SevenNet-0 (machine-learned potential) run on gold (Au) (space group #139) finished: volume = 18.4 Å³/atom; vs experiment: Au (Fm-3m): volume 16.96 Å³/atom (diffraction)
non-SCC DFTB (tight binding) run on w-boron nitride (space group #186), (0001)-plane biaxial strain: +0.75% finished: volume = 6.5 Å³/atom; vs experiment: unstrained BN (F-43m): volume 5.91 Å³/atom (diffraction)